face-centered cubic titanium, (001) face, 18.3 Å thin film
functional: PBEsol
work function: 4.16 eV
observed: Ti (P63/mmc): work function = 4.33 eV

CuO in P42/mmc, neutral O vacancy, 32-atom cell
functional: PBE
mean outward shift of the defect site's first shell of neighbours: -0.134 Å
largest shift of a host atom: 0.137 Å